When the Co$_{3}$Fe$_{2}$(0001) surface in R$\bar{3}$m (8.1 Å thick) is calculated with DFT-PBEsol, the surface energy γ is 3.0 J/m^2.
We ran DFT-r2SCAN on a neutral Cu-on-Ag antisite defect (CuAg) (site 4 of 4) in Ag$_{8}$Cu in P$\bar{3}$m1 (calculated in a cell of 36 atoms) and found that its average outward relaxation of the first-neighbor shell around the defect is -0.034 Å and its maximum host-atom displacement is 0.087 Å.
We ran DFT-HSE06 on Ga7AsSb6 in Imm2 and found that its calculated largest spacing between adjacent energy levels near the Fermi level is 0.626 eV and its calculated E$_{LUMO}$ − E$_{HOMO}$ is 0.626 eV.
When CFe$_{3}$ in R$\bar{3}$c is calculated with DFT-PBEsol, the density of states within about 0.4 eV of the Fermi energy is 0.904 states/eV per atom, the spin polarisation of the electronic states near the Fermi level is -34.28 % and the maximum local spin moment is 1.780 μB.
We ran PBEsol+DMFT on a 2D form of MoTe$_{8}$Ti$_{2}$Zr in P2/m (number of layers: 2) (remark: not the ground state) and found that its long-time d-shell moment in the paramagnet (maximum over sites) is 1.271 μB and its largest unscreened (instantaneous) d-shell local moment is 2.182 μB.
We ran DFT-PBEsol on the Ni$_{3}$Ta$_{2}$Zn(10$\bar{1}$0) surface in P6$_{3}$/mmc (8.4 Å thick) and found that its WF is 4.5 eV.
When the Au$_{8}$Ga$_{2}$Mg(110) surface in C2/m (7.7 Å thick) is calculated with DFT-HSE06 (remark: doubtful: it includes the strain energy of another functional's geometry), the surface energy γ is 0.9 J/m^2.
We ran DFT-r2SCAN on As$_{2}$FeHf$_{5}$Zr in Amm2 and found that its calculated band gap E$_{g}$ is 0.0 eV.
We ran SG4 on a neutral vacancy on the B sublattice (VB) in As$_{5}$BGa$_{4}$ in R3m (relative to the pure elements, supercell of 40 atoms) (remark: doubtful: it includes the strain energy of another functional's geometry) and found that its energy of formation is 0.1 eV.
We ran mBEEF on a neutral Ir vacancy (site 2 of 5) in CrIr5 in Amm2 (36-atom cell) and found that its density of states within about 0.4 eV of the Fermi energy is 0.921 states/eV per atom.
We ran DFT-HSE06 on the AsScY(100) surface in P4/nmm (12.2 Å thick) and found that its WF is 3.4 eV.
We ran DFT-r2SCAN on a (100) film of Hf4TiC5 (about 7 Å thick ({310} on the underlying cubic axes), with B for the outermost C) and found that its WF is 4.0 eV.
When the Ag$_{4}$Cu(0001) surface in R$\bar{3}$m (11.4 Å thick) is calculated with DFT-PBEsol, the surface energy γ is 1.0 J/m^2.
When a neutral Li interstitial in Sc5AlN6 in Cmmm (24-atom cell, from the pure elements) is calculated with r2SCAN+rVV10 (remark: doubtful: it includes the strain energy of another functional's geometry), the energy of formation is 2.7 eV.
When Sn-site Al (AlSn) (site 1 of 4) in Sn$_{9}$SrY$_{2}$ in P4/mmm (site fraction 1/18) is calculated with r2SCAN+SOC, the density of states within about 0.4 eV of the Fermi energy is 0.439 states/eV per atom.
When Fe substituting for V in tetragonal LaVO4 in I41/amd (1 in 6) is calculated with DFT-HSE06, the calculated largest spacing between adjacent energy levels near the Fermi level is 2.409 eV, the calculated E$_{LUMO}$ − E$_{HOMO}$ is 2.409 eV, the net μ$_{spin}$ per cell is 3 μB and the maximum local spin moment is 2.325 μB. Experiment gives undoped LaVO4 (monoclinic monazite, P21/c) a band gap of 3.5 eV (powder).
When neutral Li at an interstitial site ($\mathrm{Li_{i}}$) in C$_{3}$Si$_{5}$ in P3m1 (calculated in a cell of 32 atoms) is calculated with DFT-r2SCAN, the maximum host-atom displacement is 0.451 Å.
We ran r2SCAN+SOC on a neutral vacancy on the S sublattice (VS) (next to 2 Mo and 1 Ti) in a sheet of MoReS$_{6}$Ti (calculated in a cell of 27 atoms) and found that its WF is 5.5 eV.
We ran r2SCAN+D3(BJ) on S$_{2}$Se$_{4}$Sn$_{3}$ in Cm and found that its electron effective mass m* is 0.53 mₑ.
We ran optB88-vdW on the Co$_{4}$Rh(10$\bar{1}$1) surface in R$\bar{3}$m (4.4 Å thick) and found that its WF is 4.5 eV.
When the O$_{4}$SnZr(100) surface in I$\bar{4}$m2 (4.0 Å thick) is calculated with r2SCAN+D3(BJ)-ATM, the surface energy γ is 1.1 J/m^2.
We ran BLYP on a (11-20) film of SrCuAs (about 8 Å thick (on the ordered crystal's own axes), with Bi for the outermost As) (remark: doubtful) and found that its WF is 2.7 eV.
We ran DFT (LDA) on the BiClO$_{2}$Sr(010) surface in P2$_{1}$/m (6.3 Å thick) and found that its ionization energy is 5.5 eV.
We ran DFT-PBEsol on the (010) surface of BaSr2RhO5 in Immm (8.9 Å film) and found that its calculated band gap E$_{g}$ is 0.0 eV.
We ran r2SCAN+rVV10 on Nb-site Ni (NiNb) in 1T-NbSe$_{2}$ in P$\bar{3}$m1 (with 11.1% nickel) and found that its density of states within about 0.4 eV of the Fermi energy is 0.503 states/eV per atom.
When Sn-site Sb (SbSn) in CSn$_{2}$Y$_{4}$ in I4/mmm (site fraction 1/10) is calculated with DFT-HSE06, the ΔE$_{sub}$ is -0.5 eV.
We ran HISS on the Ga$_{2}$Pd$_{2}$YZn(11$\bar{2}$0) surface in P$\bar{3}$m1 (8.5 Å thick) and found that its WF is 4.3 eV.
We ran DFT-PBEsol on AlGa$_{2}$Pt$_{2}$ in P$\bar{3}$m1 and found that its density of states within about 0.2 eV of the Fermi energy is 0.204 states/eV per atom, its VRH shear modulus G is 57.71 GPa, its modulus of elasticity (Hill average) is 154.3 GPa, its C11 is 227.6 GPa, its C12 is 112.2 GPa and its C13 is 116.5 GPa.
When Al$_{4}$CoIrRh in Amm2 is calculated with PBEsol+DMFT, the calculated band gap E$_{g}$ is 0.0 eV.
When the Ag$_{5}$In$_{2}$Sn$_{2}$(010) surface in P$\bar{1}$ (10.1 Å thick) is calculated with optPBE-vdW, the WF is 4.2 eV.
We ran PBEsol+DMFT on the CoInSc$_{3}$(10$\bar{1}$0) surface in P6$_{3}$/mmc (11.8 Å thick) and found that its long-time d-shell moment in the paramagnet (maximum over sites) is 0.000 μB, its largest unscreened (instantaneous) d-shell local moment is 1.377 μB and its m*/m$_{band}$ is 1.026.
We ran DFT-r2SCAN on the (100) surface of FrNa2AsS4 in I-42m (7.2 Å film) and found that its surface energy γ is 0.2 J/m^2.